DFT results

| crystal | symmetry | theory | remark | formation energy [eV atom⁻¹] | experiment |
|---|---|---|---|---|---|
| Sr$_{2}$SnZrO$_{6}$ (strontium tin zirconium oxide) | P4/mmm, No. 123 | MACE-MPA-0 (machine-learned potential) | - | -2.85 | - |
| Li$_{3}$Bi$_{2}$PS$_{6}$ | P$\bar{3}$m1, No. 164 | SevenNet-l3i5 (machine-learned potential) | - | -0.58 | - |
| GaAl$_{2}$BN$_{4}$ | Amm2, No. 38 | MACE-MPA-0+D3(BJ) (machine-learned potential) | - | -0.55 | - |
| LiScMn$_{2}$O$_{4}$ (lithium scandium manganese oxide) | P4/nmm, No. 129 | PBE+U | - | -2.31 | - |
| MoCr$_{3}$O$_{8}$ (molybdenum chromium oxide) | P2/m, No. 10 | LAK | doubtful: it includes the strain energy of another functional's geometry | -2.25 | - |
| B2 TiRu | Pm$\bar{3}$m, No. 221 | MACE-MPA-0 (machine-learned potential) | - | -0.77 | formation enthalpy -154 kJ/mol (by calorimetry) |
| 312 MAX phase Ti$_{3}$C$_{2}$Ge | - | SCAN | doubtful: it includes the strain energy of another functional's geometry | -0.99 | - |
| InAlO3 | R-3c | RPBE | doubtful: it includes the strain energy of another functional's geometry | -1.99 | - |
| ordered Ge$_{2.5}$Sn$_{0.5}$N$_{4}$ | I$\bar{4}$, No. 82 | DFT (PBE) | - | 0.14 | - |
| ordered Ba$_{2}$Hg$_{0.5}$Cd$_{0.5}$Sn | R$\bar{3}$m, No. 166 | SevenNet-0 (machine-learned potential) | - | -0.62 | - |
| BeCd4Zn3Te8 | Pm | r2SCAN+D4 | doubtful: it includes the strain energy of another functional's geometry | -0.49 | - |
| Ge$_{3}$SSe$_{2}$ | P$\bar{3}$m1, No. 164 | DFT-LDA | - | -0.25 | - |